First-principles data

formula, symmetry, case, theory, calculated band gap Eg [eV], measured
K₂CdHgSb₂ (potassium cadmium mercury antimonide), "P6̄m2, hexagonal", -, HSE06, 0.00, -
KLaTl₂I₆ (potassium lanthanum thallium iodide), "R3, rhombohedral", -, MS1, 3.25, -
ZnPtPd2, P4/mmm, -, HSE06, 0.00, -
1T-molybdenum ditelluride, -, fixed VTe₂ cell, rVV10, 0.00, "unstrained MoTe2 (2H, P63/mmc): band gap 0.88 eV (300 K, infrared measurement at ambient conditions)"
In₂GeS, "I4̄2d, tetragonal", -, HISS+SOC, 1.00, -
Ag₃VTe₄ (silver vanadium telluride), "P4̄3m, cubic", -, rSCAN, 0.56, -
RbPSe3, Immm, -, HSE06, 1.57, -
CuZnAs (copper zinc arsenide), "P6₃mc, hexagonal", +2.4% (112̄0) biaxial strain, LDA, 0.00, -
Ta₂PdSb₃ (tantalum palladium antimonide), "P4̄m2, tetragonal", fixed Zr₂PdSb₃ cell, HSE06, 0.00, -
NaTl-type lithium aluminide, -, -, SOGGA, 0.00, "band gap 0 eV (NaTl type, metallic, no gap)"
P2Se, P21/m, +1.5% biaxial strain in the (001) plane, revM11, 4.29, -
Ta4NiIr7, C2/m, +1% biaxial strain in the (001) plane, PBEsol, 0.00, -